Calculations on CrMgO6Si2 [C2/c, No. 15] with r2SCAN+SOC yield a magnetocrystalline anisotropy constant of 0.17 MJ/m³ and a magnetic anisotropy energy (MAE) of 0.11 meV per magnetic atom. With r²SCAN, we obtain for Pt5W [P-62m, No. 189] an unscreened plasma frequency of 4.15 eV, a root-mean-square Fermi velocity of 3.18 ×10⁵ m/s, an interconnect figure of merit ρλ of 10.0 ×10⁻¹⁶ Ω m², a lowest free-carrier plasma energy of 3.34 eV, a maximum Drude plasma frequency of 4.50 eV and a best-axis ρλ of 8.69 ×10⁻¹⁶ Ω m². With r²SCAN, we obtain for CaGa2GeO6 [C2/c, No. 15] an avg. Bader vol. (Ca) of 12.6 Å^3, an avg. Bader vol. (Ga) of 8.1 Å^3, an avg. Bader vol. (Ge) of 8.4 Å^3 and an avg. Bader vol. (O) of 15.4 Å^3. Calculations on FrHS3 [P21] with r2SCAN+rVV10 shifted to the HSE06 gap yield a threshold energy for direct absorption of 1 per micrometer of 3.06 eV, a calculated blueshift of the absorption onset from the bandgap of 0.25 eV, a threshold energy for direct absorption of 10 per micrometer of 3.42 eV, an α_direct at λ = 589 nm of 0.00 per μm and an ideal solar cell efficiency η (thickness L = 0.5 μm, direct absorption) of 3.6 %. Calculations on CaCuN [P4/mmm, No. 123] with r²SCAN yield a Cu–N nearest-neighbor distance of 1.83 Å and a Ca–N nearest-neighbor distance of 2.50 Å. With r2SCAN+rVV10 shifted to the HSE06 gap, we obtain for oxammite ((NH4)2C2O4·H2O) a refractive index along the a axis at 589 nm of 1.57, an index of refraction along b at a wavelength of 589 nm of 1.66 and a RI at 589 nm (along c) of 1.47. Experiment gives it a refractive index of 1.595 (at 589 nm, greatest principal value) and a refractive index of 1.438 (at 589 nm, least principal value). Calculations on Al3Cr [I4/mmm, No. 139] with r²SCAN yield a K_0 of 102 GPa. With r2SCAN+rVV10, we obtain for AuBiCu [P-3m1, No. 164] an Im ε_inter at ħω = 3 eV of 10 and an Im ε_inter at ħω = 5 eV of 4.5. With r²SCAN, we obtain for LaP5Y4 [Immm, No. 71] a reflectance (λ = 450 nm) of 34 %, a reflectance (λ = 550 nm) of 33 %, a reflectance (λ = 633 nm) of 36 % and a reflectance (λ = 650 nm) of 36 %. With r2SCAN+rVV10, we obtain for Ag3NbTe2S2 [Cmm2] a shear modulus of 12.0 GPa, a Young's modulus of 31.4 GPa, a Poisson ratio of 0.30, a mass density of 5.26 g/cc, an inverse volume compressibility of 26.3 GPa and a universal elastic anisotropy (A_U) of 1.4. Calculations on C12H16O7 [P-1] with r2SCAN+rVV10 shifted to the HSE06 gap yield a principal refractive index at 589 nm (52° from b) of 1.56, a principal refractive index at 589 nm (axis inclined 41° to c) of 1.59 and a principal refractive index at 589 nm (axis inclined 49° to c) of 1.62. With r2SCAN+rVV10, we obtain for C16H20N10O4S2Zn [P-1, No. 2] an O–H nearest-neighbor distance of 0.97 Å, a N–H nearest-neighbor distance of 1.01 Å, a C–H nearest-neighbor distance of 1.08 Å, a C–N nearest-neighbor distance of 1.18 Å, a C–O nearest-neighbor distance of 1.25 Å and a closest C–C contact distance of 1.38 Å.